Pt2Ge (space group P-62m), on the lattice of Ni2Ge by r2SCAN meta-GGA -> ρ_ph(300 K) in the ab plane 12.77 micro-ohm cm, phonon-induced electrical resistivity in the c direction at 300 K 6.255 micro-ohm cm, electron-phonon coupling constant λ 0.200, electronic mean free path at T = 300 K 20.17 nm
CoB (cobalt monoboride) (space group Pnma), -3% biaxial strain in the (010) plane by HSE06 hybrid DFT (remark: without LO-TO splitting) -> maximum zone-center phonon frequency (no LO-TO splitting) 717 1/cm
LiSrCuF6 (space group P312) by WC -> magnetization M 0.22 Bohr magnetons per atom
Ga3AlN3Sb (space group Cm) by PET-OMat-S (machine-learned potential) (remark: without LO-TO splitting) -> maximum zone-center phonon frequency (no LO-TO splitting) 567 1/cm
MnRuCoAl (space group F-43m) by PET-OMat-S (machine-learned potential) -> Hill shear modulus 109.2 GPa, E_VRH 279.6 GPa, single-crystal elastic constant C11 308.2 GPa, single-crystal elastic constant C12 164.7 GPa, single-crystal elastic constant C44 144.6 GPa, ν (Hill average) 0.281
BaPbTe2 (space group R3m) by r2SCAN meta-GGA -> frequency of the lowest Γ-point optical mode (negative values denote imaginary frequencies) 40.86 1/cm, lattice thermal conductivity at 300 K, averaged over x, y and z 0.794 W/mK, basal-plane (⊥ c) lattice thermal conductivity at T = 300 K 0.756 W/mK, c-axis lattice thermal conductivity at 300 K 0.872 W/mK, average lattice thermal conductivity of the isotopically pure crystal at 300 K 0.796 W/mK
Na2HgSiS2Se2 (space group Fmm2) by r2SCAN meta-GGA -> enthalpy of formation -0.84 eV atom⁻¹
HgGaS2 (space group I4/mcm), on the lattice of InGaS2 by HSE06 hybrid DFT -> frequency of the lowest Γ-point optical mode (negative values denote imaginary frequencies) -247.2 1/cm
MgRhPdGa (space group F-43m) by HSE12s (remark: without LO-TO splitting) -> maximum zone-center phonon frequency (no LO-TO splitting) 306 1/cm
InAl3Sb2P2 (space group P3m1), +0.5% uniaxial strain along [1-100] by GGA-PBEsol -> E(ε) − E(0) 0.175 meV/atom, uniaxial stress σ (positive in tension) 0.436 GPa
BeHg3S4 (space group I-42m), -0.5% biaxial strain in the (001) plane by HISS (remark: without LO-TO splitting) -> maximum zone-center phonon frequency (no LO-TO splitting) 506 1/cm
GaVO4 (gallium vanadate) (space group P2/c), on the lattice of InVO4 by r2SCAN meta-GGA -> frequency of the lowest Γ-point optical mode (negative values denote imaginary frequencies) -76.36 1/cm, one-third of the trace of the high-frequency dielectric tensor 6.492, isotropically averaged refractive index n(λ → ∞) 2.548
Sr2Ga2Al2TeS7 (space group Cm), -2.4% uniaxial strain along [100] by HSE06 hybrid DFT -> calculated smallest direct gap 3.806 eV
KAuSe2 (space group P4/mbm), -3% biaxial strain in the (100) plane, other dimensions held by HSE06 hybrid DFT -> calculated smallest direct gap 2.014 eV, E(ε) − E(0) 12.24 meV/atom, average in-plane normal stress (+ tensile, − compressive) -2.424 GPa
K2NiF4-type barium orthostannate, +1% uniaxial strain along [001] by GGA-PBEsol -> V/N 16.4 Å^3/atom [experiment: unstrained Ba2SnO4 (I4/mmm): volume = 16.17 Å³/atom (diffraction)]
HfTi2NbN4 (space group P3m1) by GGA-PBEsol -> frequency of the lowest Γ-point optical mode (negative values denote imaginary frequencies) 111.6 1/cm, ρ_ph(300 K) in the ab plane 82.56 micro-ohm cm, phonon-induced electrical resistivity in the c direction at 300 K 19.32 micro-ohm cm, electron-phonon coupling constant λ 0.610, electronic mean free path at T = 300 K 3.495 nm